quadruple perovskite LaMn7O12 (C2/m): theory against experiment

Net moment
- experiment: 0.2 μB/atom (a remanent moment, at a low temperature, by magnetisation measurements, on a polycrystal)
- calculated, PBE+U: 1.4 μB/atom
- calculated, r2SCAN: 1.4 μB/atom
- calculated, r²SCAN+U: 1.4 μB/atom